DFT results

| crystal | symmetry | system | method | atomic volume [Å3/atom] | experiment |
|---|---|---|---|---|---|
| dibarium trisilicate | P21 | biaxial ε∥ = +0.75%, (001) plane | GGA-PBEsol | 15.6 | unstrained Ba2Si3O8 (P21): volume = 15.67 Å³/atom (diffraction) |
| Y3Pd2Al7 | R-3m | - | GGA-PBEsol | 18.5 | - |